Calculated properties

Stillinger-Weber (force field) predicts that Cd<sub>4</sub>STe<sub>3</sub> [Pmm2] has a Voigt–Reuss–Hill shear modulus of 22.86 GPa, a polycrystalline Young's modulus (Hill) of 58.86 GPa, a Poisson's ratio ν<sub>H</sub> in the Hill approximation of 0.287, a longitudinal wave velocity of the polycrystalline aggregate of 3.664 km/s, a transverse sound velocity v<sub>t</sub> of the polycrystalline aggregate of 2.002 km/s and an elastic Debye temperature θ<sub>D</sub> of 210.6 K.
DFT-r2SCAN predicts that LaNaOS [P4/nmm] has a calculated band-gap energy of 3.71 eV.
DFT-r2SCAN gives InB4P3As2 [R3m] (at 6 GPa) (remark: without LO-TO splitting) a highest-frequency Γ mode without LO–TO splitting of 797 cm⁻¹.
DFT (LDA) predicts that Y<sub>3</sub>AsTe<sub>2</sub> [P-3m1] (+1.5% (0001) biaxial strain, out-of-plane dimension fixed) has a calculated band-gap energy of 0.00 eV.
Experimentally, MgSiO3 (Pbca) has a volume of 10.40 Å³/atom (diffraction). WC gives magnesium metasilicate post-perovskite [Cmcm] a volume per atom of 8.3 Å^3/atom.
SOGGA11 predicts that Zr8CuRuRh2 [I4/mmm, No. 139] has a volume per atom of 19.5 Å^3/atom.
HSE12s predicts that YBi<sub>3</sub>O<sub>4</sub>Se<sub>2</sub> [Amm2] (+1% (001) biaxial strain, out-of-plane dimension fixed) has a calculated band-gap energy of 2.01 eV.
MACE-MPA-0 (machine-learned potential) gives Ta2Si [I4/mcm] (+1.2% uniaxial strain along [100]) a volume per atom of 16.3 Å^3/atom.
DFT-PBEsol predicts that LaAl2B2 [P-3m1] has a c-axis resistivity scaling figure of merit (ρ<sub>0λ</sub>) of 13.43 10⁻¹⁶ Ω m².
DFT-r2SCAN gives Tl<sub>2</sub>HgSiSe<sub>4</sub> [I-42m] (sheared by +3.6% between the [110] and [001] axes) a lowest zone-center optical phonon frequency (negative if imaginary) of 21.09 cm⁻¹.
WC gives Cs<sub>2</sub>LiAlCl<sub>6</sub> [Fm-3m] (under 1.5 GPa) a volume per atom of 23.7 Å^3/atom.
When unstrained SrHfO3 (cubic perovskite, Pm-3m) is measured, the band gap is 6.1 eV. DFT-HSE06 gives tetragonal strontium hafnate (+4.5% (100) biaxial strain, out-of-plane dimension fixed) a calculated band-gap energy of 5.18 eV.
DFT-PBEsol predicts that La<sub>2</sub>Ag<sub>2</sub>SiGa [P3m1] has a volume per atom of 23.2 Å^3/atom.
DFT-HSE06 gives PtPdNi<sub>2</sub>Si<sub>2</sub> [P4mm] (remark: without LO-TO splitting) a highest-frequency Γ mode without LO–TO splitting of 451 cm⁻¹.
DD-PBE0 predicts that Ag2CdSiSe3Te [Cm] (+1.5% biaxial strain in the (100) plane) has a calculated band-gap energy of 1.02 eV.
HSE12 predicts that Sr2LuWO6 [C2/m] (+4.5% shear strain between [100] and [010]) has an average DOS within approximately ±0.2 eV of the Fermi level of 0.253 states/eV per atom, a strain-induced change in total energy of 4.916 meV per atom and a shear stress component of 1.704 GPa.